DFT results

When Cl7FGe2Ti (Cm) is calculated with DFT-HSE06, the calculated minimum direct energy gap is 2.526 eV and the directionally averaged hole effective mass (harmonic mean) is 2.231 m_0.
We ran DFT-HSE06 on Lu6MoO12 (R-3) (on the lattice of Sc6MoO12) and found that its calculated minimum direct energy gap is 3.470 eV, its shear modulus (VRH average) is 93.08 GPa, its Hill-averaged Young's modulus is 250.6 GPa, its elastic stiffness constant C11 is 403.7 GPa, its elastic stiffness constant C12 is 248.4 GPa and its elastic stiffness constant C13 is 179.4 GPa.
When ordered Hf2Te2.5S0.5 (C2/m) is calculated with PET-MAD-S 1.6 (machine-learned potential) (remark: without LO-TO splitting), the highest optical phonon frequency at Γ is 398 cm-1.
When intermetallic Sc3Hf2TaIr6 (Cmmm) is calculated with DFT-PBEsol, the θD from the mean sound velocity is 296.7 K.
When MnGeO3 (R32) is calculated with DFT-HSE06 (remark: not the ground state), the formation enthalpy is -1.73 eV atom⁻¹.
We ran DFT (LDA) on SbBTe (R-3m) and found that its D(E) averaged from about 0.2 eV below to about 0.2 eV above EF is 0.450 states/eV per atom.
We ran HSE06+D3(BJ) on MoS5SeTa2 (Cm) (sheared by +1.5% between the [100] and [010] axes) and found that its calculated band gap is 0.00 eV.
We ran rev-vdW-DF2 on CaLiBi (P63/mmc) and found that its elastic stiffness constant C44 is 28.34 GPa, its Poisson's ratio (Voigt–Reuss–Hill average) is 0.183, its polycrystalline longitudinal sound velocity is 3.560 km/s, its vt (polycrystal) is 2.218 km/s and its θD from the mean sound velocity is 244.1 K.
When intermetallic La2CoAg (P21/m) is calculated with MS-PBEl, the calculated band gap is 0.00 eV.
When magnesium tantalate (C2/m) is calculated with DFT-PBEsol, the k at 193 nm is 1.507.
We ran DFT-HSE06 on MgLaAgSi2 (magnesium lanthanum silver silicide) (I-4m2) and found that its formation enthalpy is -0.52 eV atom⁻¹.
We ran HSE12s on Fe5Ni6Ge (iron nickel germanide) (C2/m) and found that its calculated band gap is 0.00 eV.
We ran DFT-r2SCAN on LuSeO3F (P-1) (-1.5% biaxial strain in the (001) plane, other dimensions held) and found that its directionally averaged hole effective mass (harmonic mean) is 1.948 m_0, its total energy per atom referenced to zero strain is 4.386 meV atom⁻¹ and its mean biaxial stress (tension positive) is -2.411 GPa.
We ran DFT-r2SCAN on AsBiCd2Cs2 (P4mm) and found that its lattice parameter along the a axis is 4.879 Å, its c is 8.941 Å, its density is 6.044 g cm⁻³ and its average nearest-neighbour interatomic distance is 3.191 Å.
When intermetallic Ba2PbBi2 (Ibam) is calculated with DFT-HSE06 (remark: doubtful: it includes the strain energy of another functional's geometry), the formation enthalpy is -0.75 eV atom⁻¹.
When RbCdCO3H (P-6m2) is calculated with DFT-r2SCAN, the mean atomic volume is 14.4 Å3/atom.
We ran r²SCAN+rVV10 on TiSnPt3Se10 (P3m1) and found that its formation enthalpy is -0.60 eV atom⁻¹.
We ran PET-OMat-S (machine-learned potential) on In4BAs3Sb2 (R3m) and found that its mean atomic volume is 28.7 Å3/atom.
We ran DFT-PBEsol on ordered Ta0.25Nb0.75C (P21/m) (at a pressure of 3 GPa) and found that its calculated band gap is 0.00 eV.
Experimentally, USi2 (P6/mmm) has a volume of 20.08 Å³/atom (diffraction). When beta-uranium disilicide is calculated with DFT (LDA), the mean atomic volume is 17.0 Å3/atom.
We ran vdW-DF on Pd2AuTe6 (palladium gold telluride) (P-31m) (remark: doubtful: it includes the strain energy of another functional's geometry) and found that its formation enthalpy is -0.05 eV atom⁻¹.
When PtAs2 (Pa-3) is measured, the volume is 17.70 Å³/atom (diffraction). When PtAs2 (Pa-3) is calculated with rev-vdW-DF2, the mean atomic volume is 18.6 Å3/atom.
We ran PET-OMAD-S (machine-learned potential) on TiHf2TaSi4 (Pmmm) and found that its formation enthalpy is -0.48 eV atom⁻¹.
When Ag2InGaS4 (I-42m) is calculated with DFT-PBEsol, the onset of the high-absorption region (α ≥ 10/μm) is 1.918 eV, the reflectivity R(λ = 589 nm) is 24.37 %, the n(589 nm) is 2.845, the k at 589 nm is 0.514, the n(193 nm) is 2.259 and the k at 193 nm is 1.819.
When NaCuI6 (sodium copper iodide) (P-1) is calculated with DFT-PBEsol, the mean atomic volume is 39.0 Å3/atom.
When C5Nb2Si3 (I-4m2) (-3.6% (001) biaxial strain) is calculated with DFT (LDA), the D(E) averaged from about 0.2 eV below to about 0.2 eV above EF is 0.303 states/eV per atom.
We ran PET-OMat-S (machine-learned potential) on In2AlGaP2As2 (Ima2) and found that its formation enthalpy is -0.32 eV atom⁻¹.
We ran DFT-PBEsol on Al6As5N (R3) and found that its elastic stiffness constant C13 is 41.11 GPa, its elastic stiffness constant C33 is 166.9 GPa, its elastic stiffness constant C44 is 34.28 GPa, its Poisson's ratio (Voigt–Reuss–Hill average) is 0.279, its empirically estimated Vickers hardness is 6.404 GPa and its polycrystalline longitudinal sound velocity is 6.042 km/s.
When Fe2Ni9Ge (iron nickel germanide) (P4/mmm) is calculated with DFT-PBEsol, the D(E) averaged from about 0.4 eV below to about 0.4 eV above EF is 0.827 states/eV per atom, the near-EF spin polarization is -41.41 %, the shear modulus (VRH average) is 100.1 GPa, the Hill-averaged Young's modulus is 260.8 GPa, the elastic stiffness constant C11 is 309.2 GPa and the elastic stiffness constant C12 is 178.0 GPa.
We ran DFT (LDA) on intermetallic Rh2Co (Cm) (120-degree spiral spin configuration) and found that its maximum spin magnetic moment on a single atom is 1.083 μ_B and its energy relative to the state initialized with parallel spins is 95.98 meV per Co atom.
We ran DFT-r2SCAN on TiCoGe (titanium cobalt germanide) (P63mc) and found that its D(E) averaged from about 0.2 eV below to about 0.2 eV above EF is 0.878 states/eV per atom, its shear modulus (VRH average) is 72.39 GPa, its Hill-averaged Young's modulus is 189.4 GPa, its energy difference ΔE with respect to the P-62m phase is 51.36 meV atom⁻¹, its Poisson's ratio (Voigt–Reuss–Hill average) is 0.308 and its polycrystalline longitudinal sound velocity is 6.029 km/s.
We ran DFT-HSE06 on PbMn2SeTe2 (P3m1) (remark: not the ground state) and found that its net spin moment is 1.67 μ_B/atom.